Computed values

| Compound | Symmetry | System | Functional | Remark | Result | lab value |
|---|---|---|---|---|---|---|
| alpha-FeSi2 | - | Nb-for-Si substitution, substitution level 1/16 | revTPSS | doubtful: it includes the strain energy of another functional's geometry | substitution energy E_sub 1.62 eV | - |
| YAgSe2 | P-42_1m, no. 113 | (001) facet, 8.6 Å slab | r²SCAN | - | electron affinity 3.45 eV | - |
| ScCoC2 | P4/nmm, no. 129 | (100) facet, 15.0 Å slab | MS-B86bl | doubtful: it includes the strain energy of another functional's geometry | surface energy σ 2.24 J/m² | - |
| MgZn3SeTe3 | Pmm2, no. 25 | neutral Zn antisite on the Mg site, 32-atom cell, chemical potentials of the pure elements | LDA | doubtful: it includes the strain energy of another functional's geometry | formation enthalpy 1.05 eV | - |
| half-Heusler ErAuSn | - | - | PBEsol | - | unit-cell edge length a 6.661 angstrom; density ρ 10.85 g cm⁻³; average nearest-neighbor distance 2.884 angstrom; closest atom–atom distance 2.884 angstrom | a = 6.606 Å (MgAgAs type, X-ray powder diffraction) |
| Mg4Zn3 | P6_3/m, no. 176 | (0001) facet, 11.5 Å slab | r²SCAN+D3(BJ)-ATM | - | density of electronic states g(E) within roughly 0.2 eV on either side of the Fermi level 0.382 states/eV per atom | - |
| Ba2PbCaSe3S | P1, no. 1 | - | MS1 | doubtful: it includes the strain energy of another functional's geometry | E_form -1.76 eV atom⁻¹ | - |
| powellite (CaMoO4) | - | Ga-for-Mo substitution, substitution level 1/4 | HSE06 | - | theoretical widest band gap in the vicinity of the Fermi level 2.374 eV; theoretical E_LUMO − E_HOMO 0.389 eV; total magnetic moment per cell 3 Bohr magnetons; highest spin magnetic moment among all atomic sites 0.608 Bohr magnetons | undoped CaMoO4 (tetragonal scheelite, I41/a): band gap = 4.5 eV (single crystal, optical absorption) |
| SrPdRhGe2 | P4/nmm, no. 129 | neutral Rh monovacancy, 30-atom cell, chemical potentials of the pure elements | vdW-DF3-opt2 | doubtful: it includes the strain energy of another functional's geometry | formation enthalpy 2.09 eV | - |
| GeSi5 | R32, no. 155 | (10-11) facet, 11.1 Å film with H-terminated surfaces | HSE06 | - | theoretical energy band gap 1.80 eV | - |
| YbCuSb2 | P4/nmm, no. 129 | (101) facet, 11.7 Å slab | r²SCAN | - | average nearest-neighbor distance 2.774 angstrom; slab thickness d between the centres of the outermost atoms 11.20 angstrom; closest atom–atom distance 2.492 angstrom | - |
| bixbyite In2O3 | - | As-for-In substitution (site 1 of 2), substitution level 1/16 | DSH | - | theoretical widest band gap in the vicinity of the Fermi level 2.462 eV; theoretical E_LUMO − E_HOMO 2.462 eV | undoped In2O3 (Ia-3): band gap = 2.6 eV |
| Al2S3 | Cmc2_1, no. 36 | - | r²SCAN+rVV10 | - | mean atomic volume 19.5 Å³/atom | - |
| In4Al3P7 | R3m | neutral O interstitial, 42-atom cell | r²SCAN | - | maximum change in position of a host atom 0.404 angstrom | - |
| Rb2VAs2 | Ibam, no. 72 | Bi-for-vanadium substitution, substitution level 1/6 | PBEsol+DMFT | - | max. long-lived d moment (PM state) 1.602 Bohr magnetons; maximum short-time (τ = 0) d-shell moment 2.268 Bohr magnetons | - |
| delta-Al3Ni2 | - | (11-20) facet, 6.0 Å slab | r²SCAN | - | average nearest-neighbor distance 2.398 angstrom; slab thickness d between the centres of the outermost atoms 4.068 angstrom; closest atom–atom distance 2.340 angstrom | - |
| ordered Ge0.25Si0.75 | I-42d, no. 122 | (110) facet, 3.9 Å film with H-terminated surfaces | HSE06 | - | nucleus-to-nucleus film thickness excluding hydrogen atoms 1.940 angstrom; minimum interatomic distance excluding H atoms 2.340 angstrom | - |
| Ba2Pd4SbBi3 | C222 | Cd substituting for Pd (site 2 of 3), 1 in 12 | AM05 | doubtful: it includes the strain energy of another functional's geometry | substitution energy E_sub 0.34 eV | - |
| Sn4GeSSe9 | Cm, no. 8 | ultrathin sheet, 2 layers thick | PET-MAD-S 1.6+D3(BJ) (machine-learned potential) | - | energy of cleavage 0.33 J/m² | - |
| MoCr3Rh4 | I4/mmm, no. 139 | (100) facet, 5.6 Å slab | LDA | not the ground state; doubtful | total magnetic moment per atom 0.47 μB per atom | - |
| CeTiGe | P4/nmm, no. 129 | (100) facet, 8.0 Å slab | PBEsol+SOC | - | surface energy σ 1.52 J/m² | - |
| Cu2HgGeS3Te | Cm, no. 8 | (010) facet, 7.9 Å slab | HISS+SOC | - | valence band maximum below the vacuum level 6.47 eV | - |
| YIn7P8 | Fmmm | close pair | PBEsol | doubtful | pair interaction energy (negative = attractive) -0.060 eV | - |
| Ni3Pt5Pd6Al2 | C2 | - | PBEsol | doubtful | total magnetic moment per atom 0.17 μB per atom | - |